First-principles data

optB88-vdW predicts that AlB2-type NbB2 in P6/mmm has an atomic volume of 9.4 Å³ per atom.
WC gives SrPbSTe in R3m a ΔH_f of -1.18 eV atom⁻¹.
B1WC predicts that InGeP in P3m1 (-1.5% biaxial strain in the (0001) plane) has a calculated E_gap of 0.95 eV.
DFT (r2SCAN) predicts that Co6FeV in P-6m2 (remark: doubtful: the run may have ended in a false, metastable or unconverged electronic or spin state) has a second-order elastic constant C11 of 83.03 GPa, a second-order elastic constant C12 of 432.2 GPa, a second-order elastic constant C13 of 108.7 GPa, a second-order elastic constant C33 of 319.4 GPa and a second-order elastic constant C44 of 65.02 GPa.
HSE12s gives delafossite CoPdO2 (+3% shear strain between [1-100] and [0001]) a calculated E_gap of 0.00 eV. When unstrained CoPdO2 (delafossite, R-3m) is measured, the band gap is 0 eV (metallic, no gap).
DFT (r2SCAN) predicts that RhFeCaP2 in C2 has a mean density of states in a window of roughly ±0.4 eV centred on E_F of 0.423 states/eV per atom and an energy difference ΔE with respect to the I-4m2 ordered configuration of -33.91 meV atom⁻¹.
MS-B86bl predicts that AlAg2NaCl6 in Fm-3m has a ΔH_f of -0.85 eV atom⁻¹.
PET-OMat-S (machine-learned potential) gives silver(I) metaphosphate in R-3 a min. optical phonon freq. at Γ (imag. as negative) of 83.29 1/cm.
PBEsol+DMFT predicts that V2Pt3S6Se4 in P3m1 has a calculated E_gap of 0.00 eV.
DFT (PBEsol) predicts that Mn2LaBaS5 in P4/mmm (+1.5% biaxial strain in the (001) plane) has a lattice strain Δd/d_0 of the (001) planes of -0.780 %.
DFT (PBEsol) gives Al3PtFe2 in P4/mmm a mean density of states in a window of roughly ±0.2 eV centred on E_F of 0.728 states/eV per atom, a degree of spin polarisation around E_F of -42.72 %, a Hill-averaged shear modulus G_H of 85.10 GPa, an E_VRH of 223.2 GPa, a second-order elastic constant C11 of 245.8 GPa and a second-order elastic constant C12 of 188.6 GPa.
DFT (PBEsol) gives Ba4MgIn3 in R-3m a calculated density of 5.172 g/cm3, a mean nearest-neighbour (NN) spacing of 3.599 angstrom, a cell parameter a of 5.928 angstrom, a c of 29.06 angstrom and an average distance from the Ba site to its first coordination shell of 3.776 angstrom.